First-principles data

Formula; Space group; System; Method; Remark; Atomic volume [Å³ per atom]; measured
BaNiF6; R-3m; -; r2SCAN meta-GGA; -; 13.4; -
NaFe2Sb2; No. 139; uniaxially strained by +0.8% along [100]; PET-OMat-S (machine-learned potential); -; 21.2; -
Ti4WCo; Cmmm; -; DFT (PBEsol); -; 14.9; -
KV2S2O; No. 123; ε_biax = +0.8% in the (001) plane; r2SCAN meta-GGA; -; 18.3; -
Cd4HgSeTe4; No. 107; -; DFT (PBEsol); -; 26.2; -
BaGe4O9 (barium tetragermanate); No. 150; ε_biax = +1.6% in the (11-20) plane; r2SCAN+rVV10; -; 13.4; unstrained BaGe4O9 (P3): volume 13.17 Å³/atom (diffraction)
GaPdMn2N; No. 123; -; rSCAN; "not the ground state; doubtful: it relaxed to a cell whose proportions differ from the given one's by over 8%"; 13.2; -
Ti6C5S; C2/m; at 6 GPa; CHGNet 0.3.0 (machine-learned potential); -; 10.8; -